Calculated properties

Calculations on Na2(OH)I (P2_1/m) with r2SCAN shifted to the HSE06 gap yield a RI (long-wavelength limit) of 1.74, an ε∞ of 3.03, an index of refraction at 589 nm of 1.78, a birefringence in the long-wavelength limit of 0.016, a birefringence Δn at 589 nm of 0.014 and a νd of 27.
Calculations on BaLaAuO3 (Cmcm) with r2SCAN shifted to the HSE06 gap yield a RI (long-wavelength limit) of 2.08, an ε∞ of 4.31, an index of refraction at 589 nm of 2.14, a birefringence in the long-wavelength limit of 0.084, a birefringence Δn at 589 nm of 0.092 and a νd of 22.
Calculations on C12H25NO5 (P1) with r2SCAN+rVV10 shifted to the HSE06 gap yield a RI (long-wavelength limit) of 1.56, an ε∞ of 2.45, an index of refraction at 589 nm of 1.58, a birefringence in the long-wavelength limit of 0.071, a birefringence Δn at 589 nm of 0.074 and a νd of 68.
Calculations on Rb2UBr5F (Cm) with r2SCAN+U shifted to the HSE06 gap yield a RI (long-wavelength limit) of 1.70, an ε∞ of 2.89, an index of refraction at 589 nm of 1.73, a birefringence in the long-wavelength limit of 0.028, a birefringence Δn at 589 nm of 0.029 and a νd of 29.
With r2SCAN+U shifted to the HSE06 gap, we obtain for AgMgCrF6 (P-31c) a RI (long-wavelength limit) of 1.52, an ε∞ of 2.30, an index of refraction at 589 nm of 1.53, a birefringence in the long-wavelength limit of 0.013, a birefringence Δn at 589 nm of 0.012 and a νd of 52.
Calculations on Rb2Ag4S3 (C2/m) with r2SCAN shifted to the HSE06 gap yield a RI (long-wavelength limit) of 2.51, an ε∞ of 6.30, an index of refraction at 589 nm of 2.66, a birefringence in the long-wavelength limit of 0.238, a birefringence Δn at 589 nm of 0.204 and a direct-transition absorption onset at α = 1 × 10⁴ cm⁻¹ of 0.97 eV.
Calculations on LiYRuH6 (F-43m) with r2SCAN shifted to the HSE06 gap yield a RI (long-wavelength limit) of 2.24, an ε∞ of 5.00, an index of refraction at 589 nm of 2.31, a νd of 25, a direct-transition absorption onset at α = 1 × 10⁴ cm⁻¹ of 4.25 eV and a calculated absorption onset relative to the band gap of 0.20 eV.
With r2SCAN+rVV10 shifted to the HSE06 gap, we obtain for Cs3TcN3 (C2/m) a RI (long-wavelength limit) of 2.28, an ε∞ of 5.21, an index of refraction at 589 nm of 2.53, a birefringence in the long-wavelength limit of 0.432, a birefringence Δn at 589 nm of 0.641 and a direct-transition absorption onset at α = 1 × 10⁴ cm⁻¹ of 2.22 eV.
Calculations on (O2)Sb(Cl2)F6 (P-1) with r2SCAN+rVV10 shifted to the HSE06 gap yield a RI (long-wavelength limit) of 1.72, an ε∞ of 2.96, an index of refraction at 589 nm of 1.87, a birefringence in the long-wavelength limit of 0.458, a birefringence Δn at 589 nm of 0.716 and a direct-transition absorption onset at α = 1 × 10⁴ cm⁻¹ of 2.15 eV.
Calculations on Sr6Bi3P (P2_1/c) with r2SCAN+rVV10 shifted to the HSE06 gap yield a RI (long-wavelength limit) of 2.99, an ε∞ of 8.92, an index of refraction at 589 nm of 3.71, a birefringence in the long-wavelength limit of 0.080, a birefringence Δn at 589 nm of 0.317 and a direct-transition absorption onset at α = 1 × 10⁴ cm⁻¹ of 1.05 eV.
Calculations on AlO(OH) (Cmc21) with r2SCAN+rVV10 shifted to the HSE06 gap yield a RI (long-wavelength limit) of 1.62, an ε∞ of 2.64, an index of refraction at 589 nm of 1.63, a birefringence in the long-wavelength limit of 0.024, a birefringence Δn at 589 nm of 0.024 and a νd of 95. Measurements on it find a refractive index of 1.646 (at 589 nm, least principal value, optical mineralogy). Measurements on AlO(OH) (diaspore, Pnma) find a size of the birefringence of 0.048 (single crystal, at 589 nm).
Calculations on Ba2CrF6 (Cmce) with r2SCAN+U shifted to the HSE06 gap yield a RI (long-wavelength limit) of 1.58, an ε∞ of 2.49, an index of refraction at 589 nm of 1.59, a birefringence in the long-wavelength limit of 0.020, a birefringence Δn at 589 nm of 0.030 and a νd of 49.
Calculations on NiFeCrO4 spinel (P4_122) with r2SCAN+U shifted to the HSE06 gap yield a RI (long-wavelength limit) of 2.22, an ε∞ of 4.94, an index of refraction at 589 nm of 2.33, a birefringence in the long-wavelength limit of 0.001, a birefringence Δn at 589 nm of 0.004 and a νd of 14.
With r2SCAN+rVV10 shifted to the HSE06 gap, we obtain for ZnTlSb (Pnma) a RI (long-wavelength limit) of 5.76, an ε∞ of 33.2, an index of refraction at 589 nm of 5.95, a birefringence in the long-wavelength limit of 0.755, a birefringence Δn at 589 nm of 0.789 and a direct-transition absorption onset at α = 1 × 10⁴ cm⁻¹ of 0.67 eV.
With r2SCAN shifted to the HSE06 gap, we obtain for CsKB8O12F2 (P321) a RI (long-wavelength limit) of 1.53, an ε∞ of 2.35, an index of refraction at 589 nm of 1.54, a birefringence in the long-wavelength limit of 0.086, a birefringence Δn at 589 nm of 0.089 and a νd of 86.
Calculations on Rb2MgPu2S6 (C2/m) with r2SCAN+rVV10 shifted to the HSE06 gap yield a RI (long-wavelength limit) of 2.27, an ε∞ of 5.17, an index of refraction at 589 nm of 2.77, a birefringence in the long-wavelength limit of 0.384, a birefringence Δn at 589 nm of 1.291 and a direct-transition absorption onset at α = 1 × 10⁴ cm⁻¹ of 1.98 eV.
With r2SCAN+rVV10 shifted to the HSE06 gap, we obtain for KBa2USe5 (Immm) a RI (long-wavelength limit) of 2.38, an ε∞ of 5.67, an index of refraction at 589 nm of 2.87, a birefringence in the long-wavelength limit of 0.112, a birefringence Δn at 589 nm of 0.011 and a direct-transition absorption onset at α = 1 × 10⁴ cm⁻¹ of 1.71 eV.
With r2SCAN+rVV10 shifted to the HSE06 gap, we obtain for C9H21ClF3N3Si (R3c) a RI (long-wavelength limit) of 1.59, an ε∞ of 2.52, an index of refraction at 589 nm of 1.60, a birefringence in the long-wavelength limit of 0.010, a birefringence Δn at 589 nm of 0.010 and a νd of 67.
Calculations on CsAgCu2Se2 (C2/m) with r2SCAN+rVV10 shifted to the HSE06 gap yield a RI (long-wavelength limit) of 2.25, an ε∞ of 5.07, an index of refraction at 589 nm of 2.45, a birefringence in the long-wavelength limit of 0.173, a birefringence Δn at 589 nm of 0.348 and a direct-transition absorption onset at α = 1 × 10⁴ cm⁻¹ of 2.68 eV.
Calculations on CoCrO4H2 (P-3m1) with r2SCAN+U shifted to the HSE06 gap yield a RI (long-wavelength limit) of 2.10, an ε∞ of 4.41, an index of refraction at 589 nm of 2.16, a birefringence in the long-wavelength limit of 0.034, a birefringence Δn at 589 nm of 0.038 and a νd of 24.
With r2SCAN+rVV10 shifted to the HSE06 gap, we obtain for Ra2PbSe3 (Immm) a RI (long-wavelength limit) of 2.59, an ε∞ of 6.70, an index of refraction at 589 nm of 2.92, a birefringence in the long-wavelength limit of 0.145, a birefringence Δn at 589 nm of 0.437 and a direct-transition absorption onset at α = 1 × 10⁴ cm⁻¹ of 2.51 eV.
With r2SCAN+rVV10 shifted to the HSE06 gap, we obtain for CsAgYBr6 (C2) a RI (long-wavelength limit) of 1.96, an ε∞ of 3.85, an index of refraction at 589 nm of 2.34, a birefringence in the long-wavelength limit of 0.354, a birefringence Δn at 589 nm of 1.175 and a direct-transition absorption onset at α = 1 × 10⁴ cm⁻¹ of 1.29 eV.
With r2SCAN shifted to the HSE06 gap, we obtain for Al8SbAs7 (F-43m) a RI (long-wavelength limit) of 2.89, an ε∞ of 8.34, an index of refraction at 589 nm of 3.17, a direct-transition absorption onset at α = 1 × 10⁴ cm⁻¹ of 2.48 eV, a calculated absorption onset relative to the band gap of 0.83 eV and a direct-transition absorption onset at α = 10 × 10⁴ cm⁻¹ of 3.39 eV.
With r2SCAN+U shifted to the HSE06 gap, we obtain for Na3GaCr2O6 (C2/m) a RI (long-wavelength limit) of 1.88, an ε∞ of 3.54, an index of refraction at 589 nm of 1.91, a birefringence in the long-wavelength limit of 0.123, a birefringence Δn at 589 nm of 0.134 and a νd of 39.